crystal & symmetry & case & theory & theoretical bandgap energy [eV] & experiment \\
\hline
Mg2Cd2STe3 & Pmm2 & - & PBEsol0+SOC & 2.4 & - \\
half-Heusler HfCoBi & - & - & HSE06 & 1.2 & - \\
wurtzite Si$_{0.5}$Ge$_{0.5}$ & P6$_{3}$mc & - & MS1 & 0.9 & Si0.5Ge0.5 (alloy, amorphous): optical gap = 1.43 eV (film, hydrogenated a-Si,Ge:H, about 50 at.% Ge, magnetron sputtered, Tauc plot) \\
NiAs-type IrSn & P6$_{3}$/mmc & +1% biaxial strain in the (11-20) plane & SOGGA & 0.0 & - \\
As2Te2Se & Immm & - & TASK & 0.0 & As2Te2Se (amorphous): optical gap = 0.83 eV (298 K, glass; edge at 15% transmission, 0.178 cm thick (absorption about 8 cm-1), optical transmission) \\
monoclinic Pb$_{2}$HgSn$_{3}$S$_{6}$ & C2/m & - & HSEsol & 0.6 & - \\
cubic LiAg$_{3}$ & Pm$\bar{3}$m & on the lattice of PtAg3 & HSE06 & 0.0 & - \\
tetragonal ordered Hf$_{0.5}$Zr$_{0.5}$O$_{2}$ & I$\bar{4}$m2 & +1.5% biaxial strain in the (001) plane, other dimensions held & DD-r²SCANH & 6.5 & - \\
tetragonal Ti$_{2}$Ru$_{4}$RhAl$_{3}$ & P4mm & - & HSE06 & 0.0 & - \\
CaSc2ZrO6 & R-3 & - & GGA-PBEsol & 4.4 & - \\
monoclinic ordered In$_{0.25}$Ga$_{0.75}$N & Pm & - & GGA-PBEsol & 1.0 & In0.25Ga0.75N (alloy, P63mc): band gap = 2.55 eV (film, 105 nm, 295 K, optical transmission) \\
LaPtNiSi & R3m & - & r²SCAN+rVV10 & 0.0 & - \\
Na2ThP2 & P-3m1 & +4.5% uniaxial strain along [0001], other dimensions held & RS-DDH & 2.0 & - \\
hexagonal ZrPtGa & P6$_{3}$/mmc & +1.5% uniaxial strain along [11-20] & LDA & 0.0 & - \\
triclinic TlCdInI$_{5}$Br & P1 & - & HSE06 & 2.5 & - \\
HfCoZnIn & Imm2 & - & HSE06 & 0.2 & - \\